With r2SCAN+rVV10, we obtain for KIrS2 (P63/mmc, no. 194) a computed smallest valence-to-conduction band separation at the same k-point of 1.55 eV. As measured, CdP4 (P21/c) has a band gap of 0.91 eV. With hybrid DFT (HSE06), we obtain for CdP4 (P21/c) a computed smallest valence-to-conduction band separation at the same k-point of 1.21 eV. Measurements on LiNiO2 (R-3m) find a band gap of 0.4 eV (powder). With r2SCAN+U, we obtain for lithium nickel dioxide (LiNiO2) (I41/amd, no. 141) a computed smallest valence-to-conduction band separation at the same k-point of 0.95 eV. Calculations on Rb3Cr4F12 (R-3, no. 148) with r2SCAN+U yield a computed smallest valence-to-conduction band separation at the same k-point of 1.22 eV. With DFT (r2SCAN), we obtain for NaLi2AlH6 (R3, no. 146) a computed smallest valence-to-conduction band separation at the same k-point of 4.65 eV. Calculations on CoMn2F6 (C2/m, no. 12) with r2SCAN+U yield a computed smallest valence-to-conduction band separation at the same k-point of 3.30 eV. Calculations on PbSb2Te4 (R-3m, no. 166) with hybrid DFT (HSE06) yield a computed smallest valence-to-conduction band separation at the same k-point of 0.81 eV. With DFT (r2SCAN), we obtain for LiCuMnSe2 (P2/m, no. 10) a computed smallest valence-to-conduction band separation at the same k-point of 1.96 eV. Experiment gives Ba2YTaO6 (Fm-3m) a band gap of 4.6 eV (powder, diffuse reflectance). With hybrid DFT (HSE06), we obtain for barium yttrium tantalate (Ba2YTaO6) (R-3, no. 148) a computed smallest valence-to-conduction band separation at the same k-point of 5.17 eV, a density of 7.09 g/cm³ and an energy above the lowest-energy combination of other phases of -64 meV per atom. With hybrid DFT (HSE06), we obtain for Th2N2Po (I4/mmm, no. 139) a computed smallest valence-to-conduction band separation at the same k-point of 2.05 eV. With hybrid DFT (HSE06), we obtain for Ba2In4Ga2S11 (P1) a computed smallest valence-to-conduction band separation at the same k-point of 2.88 eV. When KCl (rock-salt, Fm-3m) is measured, the band gap is 8.5 eV (approximate). Calculations on B2 muriate of potash with hybrid DFT (HSE06) yield a computed smallest valence-to-conduction band separation at the same k-point of 6.60 eV. With HSE06+D3, we obtain for I6BrCl (P1, no. 1) a computed smallest valence-to-conduction band separation at the same k-point of 1.90 eV and a density of 4.73 g/cm³. Calculations on layered lithium niobite with r2SCAN+D4 yield a computed smallest valence-to-conduction band separation at the same k-point of 1.85 eV. Calculations on PbB2O3F2 (Iba2, no. 45) with DFT (PBEsol) yield a computed smallest valence-to-conduction band separation at the same k-point of 4.89 eV. Experimentally, Cs2PbSnI6 (alloy, Pnma) has a band gap of 1.35 eV (film, optical absorption onset). With hybrid DFT (HSE06), we obtain for Cs2PbSnI6 (P312, no. 149) a computed smallest valence-to-conduction band separation at the same k-point of 3.12 eV, a density of 4.19 g/cm³ and an energy above the lowest-energy combination of other phases of 45 meV per atom.